compound & space group & system & functional & remark & result & observed \\
\hline
Li2CdSiTe4 & I-42m, No. 121 & -0.75% uniaxial strain along [001] & DFT (r2SCAN) & - & elastic strain energy 0.160 meV per atom; σ_uniaxial (tensile > 0) -0.202 GPa & - \\
Sr2W3O8 & C2/m & -1.2% biaxial strain in the (010) plane & DFT (r2SCAN) & - & volume 13 Å³/atom & - \\
KLiSn4Cl10 & I422 & - & DFT (r2SCAN) & doubtful & effective mass of electrons 0.54 m₀ & - \\
Fe3Zn & Immm & - & WC & doubtful: it includes the strain energy of another functional's geometry & energy relative to the Fm-3m phase -22.67 meV per atom & - \\
Ti2TaAlIr4Pt8 & Fmm2, No. 42 & - & DFT (PBEsol) & - & density of states N(E) averaged over approximately E_F ± 0.4 eV 0.474 states/eV per atom & - \\
Ca2Au3Ga & R-3m, No. 166 & - & DFT (PBEsol) & - & C33 141.4 GPa; C44 28.00 GPa; Voigt-Reuss-Hill Poisson ratio ν_VRH 0.346; longitudinal acoustic velocity (polycrystalline average) 3.528 km s⁻¹; transverse wave speed c_T in a polycrystalline solid 1.714 km s⁻¹; Debye temperature from elastic wave velocities 210.7 K & - \\
In2CF2 & P-3m1, No. 164 & - & DFT (PBEsol) & - & D_calc 7.093 g/cc; mean nearest-neighbour distance 2.349 angstrom; lattice parameter a 3.561 angstrom; unit-cell parameter c 5.963 angstrom; In-site bond length averaged over the 7 nearest neighbours 2.374 angstrom & - \\
C31H27NO & P1, No. 1 & - & CHGNet 0.3.0+D3(BJ) (machine-learned potential) & - & volume 9 Å³/atom & volume 9.54 Å³/atom (293 K, diffraction) \\
Ir8Fe & I4/mmm, No. 139 & - & v2-sregTM & - & density of states N(E) averaged over approximately E_F ± 0.2 eV 0.953 states/eV per atom; spin polarization around the Fermi energy 11.31 %; largest local spin magnetic moment μ_spin 2.575 μ_B & - \\
KCrS2O8 & P-3, No. 147 & - & DFT (r2SCAN) & - & volume 13 Å³/atom & - \\
bcc Fe & - & +3% biaxial strain in the (110) plane & LDA (VWN) & - & magnetic moment 2.1 Bohr magnetons per atom & unstrained Fe (bcc, Im-3m): saturation moment per atom 2.2 μB (0 K) \\
cubic SrTiO3 & Pm-3m & -2.4% biaxial strain in the (111) plane & GW (G0W0 from r2SCAN) & - & calculated energy gap 3.5 eV & unstrained SrTiO3 (cubic perovskite, Pm-3m): band gap 3.2 eV \\